B11 AuTi (P4/nmm) was studied in hybrid DFT (HSE06), where its theoretical band gap equals 0.00 eV.

Measurements on Mg0.2Zn0.8O (wurtzite, P63mc) find a band gap of 3.58 eV (film, 300 K, UV-Vis transmittance and reflectance). MgZn4O5 (I-4) was studied in hybrid DFT (HSE06), where its theoretical band gap equals 2.93 eV.

Within TM, GaVF6 (R-3) (+2.25% biaxial (0001) strain at constant perpendicular cell length) is found to have a theoretical band gap of 1.07 eV.

Within rSCAN, PtPd2V (P4/mmm) (-1.6% (100) biaxial strain) is found to have a theoretical band gap of 0.00 eV.